Computed values

- L21 Co2TaAl: r2SCAN maximum magnetic moment on an individual atom 1.18 Bohr magnetons, μ_0M_s 0.45 T, modulus of the electron spin polarization P(EF) 100 %, energetic preference for ferromagnetism over the lowest-lying alternative ordering 131 meV per magnetic atom; vs observed: ordered moment = 0.75 μB (for Co), saturation moment per atom = 0.375 μB (L2_1)